crystal; symmetry; measured; method; result
V2FeS4; C2/m; b = 3.291 Å (powder XRD, on the paper's own axes); r²SCAN; "density 4.359 g/cm^3; average nearest-neighbor distance 2.364 Å; lattice constant a 12.75 Å; unit-cell edge length b 3.252 Å; cell parameter along the c axis 5.828 Å; angle between the a and c axes of the conventional cell 115.6 °"
Nb2WS6; C2/m; -; r2SCAN+D3(BJ); "density 5.375 g/cm^3; average nearest-neighbor distance 2.417 Å; lattice constant a 15.53 Å; unit-cell edge length b 3.349 Å; cell parameter along the c axis 7.079 Å; angle between the a and c axes of the conventional cell 109.4 °"
monoclinic La2Ru3RhSi2P2; C2, No. 5; -; r²SCAN; "density 7.674 g/cm^3; average nearest-neighbor distance 2.521 Å; lattice constant a 5.838 Å; unit-cell edge length b 10.19 Å; cell parameter along the c axis 5.837 Å; angle between the a and c axes of the conventional cell 90.08 °"
monoclinic ordered Fe4NiIn0.5Ga1.5; Pm, No. 6; -; GGA-PBEsol; "density 8.815 g/cm^3; average nearest-neighbor distance 2.410 Å; lattice constant a 6.364 Å; unit-cell edge length b 4.021 Å; cell parameter along the c axis 7.012 Å; angle between the a and c axes of the conventional cell 111.2 °"
monoclinic La2RuRh3Si2P2; C2, No. 5; -; r²SCAN; "density 7.832 g/cm^3; average nearest-neighbor distance 2.536 Å; lattice constant a 5.796 Å; unit-cell edge length b 10.17 Å; cell parameter along the c axis 5.798 Å; angle between the a and c axes of the conventional cell 90.05 °"
orthorhombic Hf2ZrCo; Cmc21, No. 36; -; r²SCAN; "density 10.91 g/cm^3; average nearest-neighbor distance 2.562 Å; lattice constant a 3.197 Å; unit-cell edge length b 10.73 Å; cell parameter along the c axis 9.001 Å; average distance between Zr and its 2 nearest neighbours 2.555 Å"
orthorhombic ordered Zn0.75Cd0.25S0.25Se0.25Te0.5; Amm2, No. 38; -; GGA-PBEsol; "density 5.456 g/cm^3; average nearest-neighbor distance 2.477 Å; lattice constant a 4.193 Å; unit-cell edge length b 8.315 Å; cell parameter along the c axis 11.78 Å; average distance between Cd and its 4 nearest neighbours 2.643 Å"
monoclinic ordered Cd0.6Zn0.1Hg0.3Se0.2Te0.8; Pm, No. 6; -; GGA-PBEsol; "density 6.463 g/cm^3; average nearest-neighbor distance 2.722 Å; lattice constant a 7.807 Å; unit-cell edge length b 4.510 Å; cell parameter along the c axis 18.58 Å; angle between the a and c axes of the conventional cell 98.07 °"